DFT results

crystal & space group & system & theory & remark & result & lab value \\
\hline
TiMoSi2 & P21/m & -2.4% uniaxial strain along [001] & GGA-PBEsol & - & lattice constant a 4.855 Å; lattice constant b 4.021 Å; lattice constant c 5.758 Å; density 5.909 g/cm³; mean distance to the nearest neighbour 2.507 Å; shortest distance from Mo to its first shell of neighbours 2.515 Å & - \\
Mg3Zn3Ga4N8 & C2 & - & PET-OMat-S (machine-learned potential) & - & shear modulus (Hill average) 42.46 GPa; Young's modulus (Hill average) 110.3 GPa; Poisson's ratio (Hill average) 0.299; longitudinal speed of sound in a polycrystal 5.454 km/s; transverse speed of sound in a polycrystal 2.919 km/s; elastic Debye temperature 421.4 K & - \\
NaCl-type GeSe & - & - & LDA & doubtful: the gap is so narrow that the bands may be crossed or inverted & computed smallest direct gap 0.026 eV & GeSe (orthorhombic layered, Pnma): smallest direct gap = 1.21 eV (300 K, photoreflectance) \\
B2 AlCo & - & pressure: 9 GPa & r²SCAN & - & lattice constant a 2.783 Å; density 6.622 g/cm³; mean distance to the nearest neighbour 2.410 Å; shortest distance from Co to its first shell of neighbours 2.410 Å; longest distance from Co to its first shell of neighbours 2.410 Å; change in volume -4.051 % & AlCo (CsCl type, Pm-3m) at ambient pressure: a = 2.86 Å; AlCo (B2, Pm-3m) at ambient pressure: density = 6.14 g/cm³ (from lattice parameters) \\
Be$_{2}$SeTe & No. 115 & - & GGA-PBE & - & formation energy -0.5 eV per atom & - \\
AlInRu$_{2}$Sc$_{4}$ & No. 47 & - & PET-OMat-S (machine-learned potential) & without LO-TO splitting & highest zone-center phonon frequency 320 cm⁻¹ & - \\
BiLi$_{2}$O$_{6}$P & No. 146 & - & MACE-MPA-0 (machine-learned potential) & without LO-TO splitting & highest zone-center phonon frequency 657 cm⁻¹ & - \\
Si$_{8}$TaTi$_{3}$ & No. 8 & - & PET-MAD-S 1.6 (machine-learned potential) & - & volume 14 Å³ per atom & - \\
Al$_{2}$IrRh & No. 123 & - & r²SCAN & - & formation energy -1.1 eV per atom & - \\
lautite (AsCuS) & - & (001) in-plane biaxial strain of +1% & r²SCAN & - & longest distance from Cu to its first shell of neighbours 2.386 Å; strain normal to the (001) plane -1.102 % & - \\
F$_{8}$HfZr & No. 3 & - & GGA-PBE & doubtful & hole mass (harmonic mean over directions) 2.931 m_e & - \\
BGa$_{2}$N$_{4}$Y & No. 156 & - & HSE & - & computed band gap 2.6 eV & - \\